DFT results

crystal	space group	system	theory	result	measured
NbW4Mo	C2/m	+3% uniaxial strain along [010]	HSE06 hybrid DFT	theoretical band gap Eg 0.00 eV	-
SrCa3Sb4N4	Cm	-	PET-OMAD-S (machine-learned potential)	shear sound speed (polycrystalline) 2.514 km s⁻¹; Debye temperature from elastic constants 301.7 K	-
Pd2PtTi	P4/mmm	-	MACE-MPA-0 (machine-learned potential)	heat of formation -0.72 eV per atom	-
CoF6Pt	R-3	under 3 GPa pressure	r2SCAN meta-GGA	unit cell dimension a 4.851 Å; unit-cell parameter c 13.62 Å; crystal density 6.606 g/cc; mean NN distance 1.956 Å; Pt-site bond length averaged over the 6 nearest neighbours 1.952 Å	CoF6Pt (LiSbF6 type, R-3) at ambient pressure: a = 5, c = 13.82 Å (powder), density 6.09 g/cm³ (powder)
CuZn2Ge	P63/mmc	-	GGA-PBEsol	DOS near EF (about ±0.2 eV) 0.331 states/eV per atom; elastic tensor component C11 98.27 GPa; elastic tensor component C12 124.5 GPa; elastic tensor component C13 70.28 GPa; elastic tensor component C33 122.8 GPa; elastic tensor component C44 2.82 GPa	-
BiCaNa	F-43m	-	HSE06 hybrid DFT	theoretical Eg^dir 1.595 eV; hole effective mass mh* harmonically averaged over directions 1.310 m_0	-
CuHfZr2	P4/mmm	(001) biaxial strain, ε = -0.8%	DFT-LDA	cell volume per atom 18.6 Å^3/atom	-
SnO2	Pbca	-	optPBE-vdW	cell volume per atom 11.5 Å^3/atom	SnO2 (P42/mnm): volume 11.92 Å³/atom (diffraction)